Computed values

Sn3STe3Se2 (space group P1) by rVV10 => density of states within about 0.2 eV of the Fermi energy 0.514 states/eV per atom, modulus of rigidity (Hill average) 8.06 GPa, aggregate Young's modulus Y (VRH) 22.68 GPa, isotropic Poisson ratio (VRH) 0.407
In2Ag2MgSr (space group P-3m1) by hybrid DFT (HSE06) => minimum optical phonon frequency ω_min at the Γ point (imaginary modes negative) 47.11 cm⁻¹
NaAgPtCl6 (space group P312) by DFT (r2SCAN) => calculated bandgap energy 1.20 eV
Si3GeC6 (space group Cm) by OFR2 => calculated bandgap energy 0.78 eV
VTe2 (space group P-3m1), in the unit cell of SnTe2 by PBEsol+DMFT => maximum PM-phase persistent d-shell moment 2.390 Bohr magnetons, largest instantaneous d-shell magnetic moment 2.733 Bohr magnetons
SnZnCa2 (space group P4/mmm) by hybrid DFT (HSE06) (remark: without LO-TO splitting) => top zone-centre optical mode 205 cm⁻¹
VSnS4 (space group P2/m) by rVV10 => magnetization M 0.12 μ_B/atom
Cu3SbS4 (space group P-43m), -2.4% uniaxial strain parallel to [111] by optB88-vdW => calculated bandgap energy 0.00 eV; vs lab value: unstrained Cu3SbS4 (famatinite, I-42m): band gap 0.74 eV (298 K)
Be5Se2Te3 (space group I-4m2) by DD-PBE0+SOC => calculated bandgap energy 2.53 eV
Ga2In3N4As (space group R3m), +1.5% uniaxial strain parallel to [0001] by DFT (r2SCAN) (remark: without LO-TO splitting) => top zone-centre optical mode 647 cm⁻¹
AlGeO3 (space group P-31m) by DFT (PBEsol) => elastic Debye temperature θD 603.9 K
Hg3S2Te (space group Imm2) by HISS => calculated Eg^dir 0.233 eV
Ag2Zn2AlGaTe6 (space group P1), at 6 GPa by hybrid DFT (HSE06) => minimum optical phonon frequency ω_min at the Γ point (imaginary modes negative) 22.95 cm⁻¹
ZrLiKF6 (space group P312) by hybrid DFT (HSE06) => calculated bandgap energy 9.49 eV
Cr3Si-type Mo3Si by HSE12s+SOC => cell volume per atom 14.3 Å3/atom; vs lab value: volume 14.61 Å³/atom (diffraction)
AlInPt6 (space group P4/mmm) by MVS => density of states within about 0.2 eV of the Fermi energy 0.685 states/eV per atom
FeSr2O2F2 (space group I4/mmm) by DFT (PBEsol) => enthalpy of formation -2.78 eV/atom
AgHg2GaSe4 (space group I-42m) by DFT (r2SCAN) => cell volume per atom 27.2 Å3/atom
LaCu2SnGe (space group I4mm) by DFT (r2SCAN) => cell volume per atom 19.9 Å3/atom
V4MoC4 (space group I4/m) by PET-MAD-S 1.6 (machine-learned potential) => enthalpy of formation -0.55 eV/atom
WAgCuS4 (space group I222) by r²SCAN+rVV10 => cell volume per atom 22.5 Å3/atom
Cd2Cs4SeS3 (space group Cm) by hybrid DFT (HSE06) => enthalpy of formation -1.11 eV/atom
Hf2Nb2CN2 (space group Imm2) by DFT-LDA => cell volume per atom 12.5 Å3/atom
H2As2ZrO6 (space group P-3m1) by DFT-LDA => cell volume per atom 12.9 Å3/atom
Sr2SnI6 (space group C2/m) by SCAN+rVV10 => hole effective mass mh* harmonically averaged over directions 1.050 m_0
TlPt5 (space group Cmmm) by DFT (PBEsol) => cell volume per atom 16.0 Å3/atom
Lu2S3 (space group Pnma), in the unit cell of Sb2S3 by PBEsol+D3(BJ) => calculated bandgap energy 1.67 eV; vs lab value: unstrained Lu2S3 (corundum, R-3c): band gap 3.18 eV
Cu2Ni3Y (space group P6/mmm), (0001) biaxial strain, ε = +1.5% by MACE-MPA-0 (machine-learned potential) => minimum optical phonon frequency ω_min at the Γ point (imaginary modes negative) 60.68 cm⁻¹
Ga6ZnSiN8 (space group P-42m) by DFT (r2SCAN) => a-axis length 4.468 Å, lattice parameter c 8.913 Å, ρ 5.822 g/cm^3, nearest-neighbor distance averaged over all atoms 1.869 Å
NiCdC2O6 (space group R-3), (0001) biaxial strain, ε = -2% by DFT-LDA => magnetization M 0.20 μ_B/atom
Ba2Sb2O5 (space group P21/c) by DSH => calculated Eg^dir 3.630 eV
Ga4AlP2Sb3 (space group R3m) by DFT (r2SCAN) => density of states within about 0.2 eV of the Fermi energy 0.023 states/eV per atom